Calculated properties

compound; symmetry; method; mean atomic volume [Å³ per atom]; expt.
Y11Ga20VO48; No. 5; r²SCANh; 11; -
ScInSe2; R-3m; r²SCAN+rVV10; 25; -
Y2HgSe2S2; No. 164; r²SCAN+rVV10; 29; -
LaCdPTe; No. 156; r2SCAN; 30; -
Sc8B8N3Br; No. 156; r2SCAN; 11; -
sodium zinc orthosilicate; No. 7; r2SCAN; 12; volume = 12.51 Å³/atom (diffraction)
Cu2Fe2Mo3O12; No. 60; r²SCAN+U; 15; -
Pb8Zr6TaMoO24; R3; r2SCAN; 14; -